Calculated properties

Calculations on CaYS2 in P4/mmm with LAK yield a density of states within about 0.2 eV of the Fermi level of 0.289 states/eV per atom and a mean Fermi velocity of 7.807 10⁵ m/s.

With rSCAN, we obtain for Sc3GeSe2 in Immm (+3% uniaxial strain along [100]) a density of states within about 0.2 eV of the Fermi level of 0.338 states/eV per atom, an energy relative to the unstrained cell of 6.728 meV/atom and a uniaxial stress, positive in tension of 3.538 GPa.

Calculations on Ag$_2$GaAl$_2$ in #164 (constrained to the Pd$_2$GaAl$_2$ lattice) with optB88-vdW yield a density of states within about 0.2 eV of the Fermi level of 0.325 states/eV per atom.

With LDA, we obtain for Al$_2$BiSbTe$_4$ in #10 a density of states within about 0.2 eV of the Fermi level of 0.469 states/eV per atom.

With PBEsol, we obtain for Hf$_4$CN in #65 a density of states within about 0.2 eV of the Fermi level of 0.481 states/eV per atom, a shear modulus (Hill average) of 106.4 GPa, a Young's modulus (Hill average) of 270.4 GPa, a Drude plasma energy (mean over directions) of 4.097 eV, a resistivity times mean free path, ρλ (mean over directions) of 14.04 10⁻¹⁶ Ω m² and a Poisson's ratio (Hill average) of 0.270.

With HSE12, we obtain for Sc$_3$As$_2$S in #164 a density of states within about 0.2 eV of the Fermi level of 0.228 states/eV per atom, a shear modulus (Hill average) of 67.10 GPa, a Young's modulus (Hill average) of 163.4 GPa, an elastic constant C11 of 181.9 GPa, an elastic constant C12 of 48.69 GPa and an elastic constant C13 of 60.20 GPa.

Calculations on TaNbGe in #69 (uniaxial [001] strain of -2%) with PBEsol yield a density of states within about 0.2 eV of the Fermi level of 0.591 states/eV per atom, an energy relative to the unstrained cell of 5.646 meV/atom and a uniaxial stress, positive in tension of -5.702 GPa.

Calculations on PdCu$_4$ in #87 (+2.25% axial strain along [001] at fixed cross-section) with PBEsol yield a density of states within about 0.2 eV of the Fermi level of 0.330 states/eV per atom, an energy relative to the unstrained cell of 3.910 meV/atom and a uniaxial stress, positive in tension of 4.520 GPa.

With TPSS, we obtain for TiZrInGa in #99 a density of states within about 0.2 eV of the Fermi level of 0.727 states/eV per atom and a mean Fermi velocity of 3.497 10⁵ m/s.

Calculations on SnSi$_4$C in #44 (4 GPa) with OFR2 yield a density of states within about 0.2 eV of the Fermi level of 0.185 states/eV per atom.

Calculations on gamma′-TiCo$_3$ (-2.4% isotropic strain within the (111) plane) with PBEsol yield a density of states within about 0.2 eV of the Fermi level of 1.308 states/eV per atom, a mean Fermi velocity of 2.458 10⁵ m/s, a spin polarisation near the Fermi level of -13.13 % and a largest spin moment on one atom of 0.124 μB.

As measured, unstrained FePt3 (Pm-3m) has an ordered moment of 3.3 μB (for Fe, neutron diffraction). With r2SCAN+rVV10, we obtain for L12 FePt$_3$ (-1.6% isotropic strain within the (001) plane) (remark: not the ground state) a density of states within about 0.2 eV of the Fermi level of 0.743 states/eV per atom, a mean Fermi velocity of 4.218 10⁵ m/s, a spin polarisation near the Fermi level of -26.86 % and a largest spin moment on one atom of 3.496 μB.

Calculations on Zr$_2$PdPtCu$_2$In$_2$ in #115 with HSE06 yield a density of states within about 0.2 eV of the Fermi level of 0.282 states/eV per atom.

With r²SCAN, we obtain for NbCu in #123 a density of states within about 0.2 eV of the Fermi level of 0.839 states/eV per atom, a mean Fermi velocity of 5.178 10⁵ m/s, a Drude plasma energy (mean over directions) of 7.449 eV, a Drude plasma energy (in the basal plane) of 8.283 eV, a Drude plasma energy (along c) of 5.410 eV and a resistivity times mean free path, ρλ (mean over directions) of 5.909 10⁻¹⁶ Ω m².

Calculations on AgGaSe$_2$ in #166 (constrained to the AgInSe$_2$ lattice) with LDA yield a density of states within about 0.2 eV of the Fermi level of 0.360 states/eV per atom and a mean Fermi velocity of 4.473 10⁵ m/s.

Calculations on Ti$_2$WMoC$_4$ in #10 with r2SCAN-L yield a density of states within about 0.2 eV of the Fermi level of 0.319 states/eV per atom.

Calculations on Hf$_4$GaSi in #97 with MS2 yield a density of states within about 0.2 eV of the Fermi level of 0.645 states/eV per atom.

With rMS-RPBEl, we obtain for Hf$_3$In$_2$Al in #123 a density of states within about 0.2 eV of the Fermi level of 0.661 states/eV per atom.

With LDA+SOC, we obtain for Pt5Mg in P4/mmm a density of states within about 0.2 eV of the Fermi level of 1.153 states/eV per atom.

Calculations on ZrS in #129 (-1.6% isotropic strain within the (110) plane) with HSE06 yield a density of states within about 0.2 eV of the Fermi level of 0.516 states/eV per atom.

Calculations on NbRhNi in #194 with HSE06 yield a density of states within about 0.2 eV of the Fermi level of 0.216 states/eV per atom, a shear modulus (Hill average) of 85.43 GPa, a Young's modulus (Hill average) of 230.4 GPa, an elastic constant C11 of 394.7 GPa, an elastic constant C12 of 252.5 GPa and an elastic constant C13 of 128.6 GPa.

With HSE06, we obtain for Ni$_2$CuAl$_4$ in #139 a density of states within about 0.2 eV of the Fermi level of 0.241 states/eV per atom, a shear modulus (Hill average) of 71.40 GPa, a Young's modulus (Hill average) of 182.0 GPa, an elastic constant C11 of 200.1 GPa, an elastic constant C12 of 105.2 GPa and an elastic constant C13 of 98.96 GPa.

Calculations on Mg$_2$Hf$_2$Ti in #139 with r²SCAN yield a density of states within about 0.2 eV of the Fermi level of 0.659 states/eV per atom.

Calculations on RhNiCd2 in P4/mmm with PBEsol yield a density of states within about 0.2 eV of the Fermi level of 0.369 states/eV per atom, a mean Fermi velocity of 5.007 10⁵ m/s, a shear modulus (Hill average) of 55.83 GPa, a Young's modulus (Hill average) of 149.1 GPa, an elastic constant C11 of 252.7 GPa and an elastic constant C12 of 61.47 GPa.

Calculations on Sc2Co in I4/mcm with r²SCAN yield a density of states within about 0.2 eV of the Fermi level of 1.111 states/eV per atom.

With PBEsol, we obtain for AgPtPd2 in P4/mmm (on the lattice of MgPtPd2) (remark: doubtful) a density of states within about 0.2 eV of the Fermi level of 1.038 states/eV per atom and a mean Fermi velocity of 3.308 10⁵ m/s.

With optB88-vdW, we obtain for Sn$_3$Si$_5$ in #160 a density of states within about 0.2 eV of the Fermi level of 0.024 states/eV per atom.

With LDA, we obtain for TaNi$_2$Si$_2$ in #139 a density of states within about 0.2 eV of the Fermi level of 0.466 states/eV per atom.

Calculations on In$_3$SbTe$_2$ in #139 with HSE06 yield a density of states within about 0.2 eV of the Fermi level of 0.305 states/eV per atom.

Calculations on La$_2$NiSi$_3$ in #25 (constrained to the Sr$_2$NiSi$_3$ lattice) with LDA yield a density of states within about 0.2 eV of the Fermi level of 0.582 states/eV per atom.

With HSE06, we obtain for YZr2Rh3 in P4/mmm (remark: doubtful) a density of states within about 0.2 eV of the Fermi level of 0.618 states/eV per atom.

With HSE06, we obtain for Ta$_5$Pd$_2$ in #139 (+0.8% isotropic strain within the (001) plane) a density of states within about 0.2 eV of the Fermi level of 0.697 states/eV per atom, an energy relative to the unstrained cell of 2.205 meV/atom and a mean in-plane stress, positive in tension of 2.355 GPa.